Calculated properties

Task: estimate the PBEsol result for ZnHgCd2Te4 [Amm2].
Answer: ΘD (elastic) 164.7 K

Q: What does r2SCAN+rVV10 give for tungstenite (tungsten disulfide) [P63/mmc]?
A: The V/N is 18.1 Å³ per atom.
In experiments on it, the volume is 17.68 Å³/atom (diffraction).

Q: What does HSE12 give for Cd3Hg3SeTe5 [P3m1]?
A: The computed band gap is 0.43 eV.

Q: What does BLYP give for beta-cristobalite AlPO4 [F-43m]?
A: The computed band gap is 5.32 eV.
Experiment gives AlPO4 (phase not stated) an optical gap of 8.1 eV.

Task: estimate the LDA result for Zn6IrCa2 [P-3m1].
Answer: enthalpy of formation -0.33 eV per atom

Q: What does PBEsol give for Sc3Zn2In [P4/mmm]?
A: The basal-plane resistivity scaling figure of merit (ρ0λ) is 14.18 10⁻¹⁶ Ω m², the c-axis resistivity scaling figure of merit (ρ0λ) is 24.45 10⁻¹⁶ Ω m², the Hill-averaged Poisson ratio is 0.267, the longitudinal sound velocity vl (polycrystalline) is 5.048 km s⁻¹, the shear sound speed (polycrystalline) is 2.847 km s⁻¹ and the ΘD (elastic) is 352.3 K.

Task: estimate the r2SCAN+D3(BJ) result for PbBrI [R-3m] (+2% biaxial strain in the (0001) plane) (remark: without LO-TO splitting).
Answer: highest optical phonon frequency at Γ 128 1/cm

Task: estimate the HSE06 result for Pb4SnSTe4 [R-3m] (-1% biaxial strain in the (10-10) plane) (remark: without LO-TO splitting).
Answer: highest optical phonon frequency at Γ 188 1/cm

Q: What does PBEsol give for Rb3CsBr3I [Amm2] (remark: doubtful)?
A: The hole effective mass mh* harmonically averaged over directions is 1.617 m_0.

Task: estimate the r2SCAN result for Hg5Ir2 [C2/m].
Answer: lowest optical-branch frequency at the BZ center (negative for an imaginary mode) 41.05 1/cm

Task: estimate the HSE06 result for Mg2SiO4 [Fd-3m] (+3% biaxial strain in the (110) plane).
Answer: computed band gap 6.25 eV
In the lab, unstrained Mg2SiO4 (forsterite, Pnma) shows an optical gap of 7.5 eV (single crystal, onset of absorption, possibly excitonic, band gap may be higher, optical transmission).

Task: estimate the r2SCAN result for AgAuSn8 [C222] (-2% biaxial strain in the (100) plane) (remark: doubtful).
Answer: E_strain 5.199 meV per atom

Q: What does LDA give for GaPtYSc [Amm2]?
A: The enthalpy of formation is -0.96 eV per atom.

Q: What does r2SCAN+D3(BJ) give for tetrafluoroethylene [P21/c]?
A: The lowest optical-branch frequency at the BZ center (negative for an imaginary mode) is 53.38 1/cm.

Task: estimate the LDA result for AlZn2LiSe4 [I-4].
Answer: hole effective mass mh* harmonically averaged over directions 0.404 m_0

Q: What does PBEsol+SOC give for Ti2Ba3S6 [I4/mmm]?
A: The density of states N(E) averaged over approximately EF ± 0.4 eV is 0.619 states/eV per atom, the highest spin moment of any atom is 0.116 μB and the largest single-atom μ_orb (magnitude) is 0.005 μB.